Simulation summary

According to rev-vdW-DF2, Ag2InGaTe4 (No. 82) (pressurized to 8 GPa) has a computed lowest direct band-gap energy E_dir of 0.382 eV. As measured, AgGa0.5In0.5Te2 (alloy, I-42d) has a band gap of 1.16 eV (film, 295 K, optical absorption edge).

At the optB88-vdW level, CaNiIn2 (Cmcm) (remark: doubtful: it includes the strain energy of another functional's geometry) shows a formation enthalpy of -0.4 eV atom⁻¹.

According to HISS, cubic cuprous nitride ((001) biaxial strain, ε = +2.25%) has a computed lowest direct band-gap energy E_dir of 2.098 eV, an energy relative to the unstrained structure of 11.46 meV/atom and an average in-plane stress (σxx + σyy)/2 (tensile > 0) of 5.591 GPa. In experiments on Cu3N (Pm-3m), the smallest direct gap is 2.15 eV (film, deposited in pure N2 at 5.0 Pa, Tauc plot).

At the r2SCAN meta-GGA level, Cs2LiTlCl6 (Fm-3m) (+1.5% biaxial strain in the (001) plane, other dimensions held) shows a computed energy band gap of 2.0 eV.

At the PBEsol+SOC level, iron mononitride (FeN) (No. 139) shows a computed energy band gap of 0.0 eV.

At the r2SCAN meta-GGA level, Hf2GeAs3 (No. 115) (remark: doubtful) shows an intrinsic resistivity at 300 K of 36 uOhm cm.

According to HSE06 hybrid DFT, In3AlSb4 (R3m) has a mean atomic volume of 34 Å^3/atom.

At the MACE-MPA-0 (machine-learned potential) level, TaAu (No. 67) (pressurized to 10 GPa) (remark: doubtful: it relaxed to a cell whose proportions differ from the given one's by over 8%) shows a lowest optical-branch frequency at the BZ center (negative for an imaginary mode) of 47.17 cm-1.